formula & symmetry & case & functional & remark & result & measured \\
\hline
Cd3HgS3Te & Pmm2, orthorhombic & - & HSE & - & theoretical widest gap near the Fermi level 0.954 eV; theoretical gap between filled and empty levels 0.954 eV & - \\
MgZn5O6 & Pm, monoclinic & neutral Zn vacancy (site 2 of 5), 24-atom cell & HSEsol & - & theoretical widest gap near the Fermi level 1.774 eV; theoretical gap between filled and empty levels 0.193 eV; net spin moment of the cell 2 μB; largest spin moment on one atom 0.537 μB & - \\
Cu2Ti3O8 & C2/m, monoclinic & - & r2SCAN+D3(BJ)-ATM & not the ground state & theoretical widest gap near the Fermi level 0.831 eV; theoretical gap between filled and empty levels 0.831 eV & - \\
Na5H4F & R-3m & - & PBEsol+D3(BJ) & - & theoretical widest gap near the Fermi level 3.435 eV; theoretical gap between filled and empty levels 3.435 eV & - \\
Ca2AlNbO6 & P2_1/c, monoclinic & - & rMS-RPBEl & - & theoretical widest gap near the Fermi level 3.812 eV; theoretical gap between filled and empty levels 3.812 eV & - \\
ScAlN2 & P3m1, trigonal & Ge substituting for Al (site 1 of 2), 1 in 8 & r²SCAN & doubtful: the moment doesn't fit the electron count, so bands are partly filled on this k-mesh & theoretical widest gap near the Fermi level 3.251 eV; theoretical gap between filled and empty levels 0.000 eV & - \\
AuAsO3 & C2/m & neutral Au-on-As antisite, 30-atom cell & HSE & - & theoretical widest gap near the Fermi level 0.526 eV; theoretical gap between filled and empty levels 0.526 eV & - \\
skutterudite IrAs3 & - & Rh substituting for Ir, 1 in 8 & HSE & - & theoretical widest gap near the Fermi level 0.621 eV; theoretical gap between filled and empty levels 0.621 eV & - \\
CdZn5O6 & C222, orthorhombic & neutral Zn vacancy (site 2 of 3), 24-atom cell & HSE & - & theoretical widest gap near the Fermi level 0.872 eV; theoretical gap between filled and empty levels 0.843 eV; net spin moment of the cell 2 μB; largest spin moment on one atom 0.465 μB & - \\
Al2PAs & P3m1, trigonal & neutral As vacancy (site 4 of 4), 64-atom cell & TPSSh & doubtful & theoretical widest gap near the Fermi level 0.657 eV; net spin moment of the cell 0.500 μB; largest spin moment on one atom 0.047 μB & - \\
AgCoCl3 & - & two-dimensional structure & HSEsol & - & theoretical widest gap near the Fermi level 3.213 eV; theoretical gap between filled and empty levels 3.213 eV; largest spin moment on one atom 2.635 μB & - \\
wurtzite ZnTe & P6_3mc, hexagonal & Ge substituting for Zn, 1 in 18 & DSH & - & theoretical widest gap near the Fermi level 1.814 eV; theoretical gap between filled and empty levels 1.814 eV & ZnTe (P63mc): band gap = 2.3 eV (nanostructure, micro-photoluminescence of single nanowires at room temperature) \\
Cs2TiF6 & Fm-3m, cubic & vanadium substituting for Ti, 1 in 4 & HSE & doubtful: the cells may be in different spin or electronic states, so their differences needn't come from the stated change & theoretical widest gap near the Fermi level 3.372 eV & - \\
LiH2N & - & sheet & HSE & - & theoretical widest gap near the Fermi level 4.125 eV; theoretical gap between filled and empty levels 4.125 eV & - \\
BeZn3Se4 & R3m, rhombohedral & Cl substituting for Se (site 4 of 4), 1 in 16 & GGA-PBEsol & - & theoretical widest gap near the Fermi level 1.346 eV; theoretical gap between filled and empty levels 0.000 eV & - \\
InGa3TeSe3 & P3m1, trigonal & - & LDA & - & theoretical widest gap near the Fermi level 0.232 eV; theoretical gap between filled and empty levels 0.232 eV & - \\